Simulation summary

compound & space group & case & method & result & measured \\
\hline
C3H9ClSi & #11 & at 4 GPa & DD-r²SCANH & theoretical minimum vertical band gap 9.632 eV & - \\
HgF & #139 & at 1 GPa & PET-OMat-S+D3(BJ) (machine-learned potential) & cell volume per atom 19 Å^3/atom & HgF (I4/mmm) at ambient pressure: volume = 18.25 Å³/atom (diffraction) \\
Ag2CuAsS4 & #40 & - & r²SCAN & ρ_calc 4.836 g/cm³; mean distance to the closest neighbouring atom 2.296 Å; unit-cell edge length a 8.821 Å; lattice parameter b 7.866 Å; c lattice constant 9.549 Å & - \\
NiPd4Se & #12 & - & WC & near-Fermi-level density of states (DOS, window half-width ≈ 0.2 eV) 0.947 states/eV per atom & - \\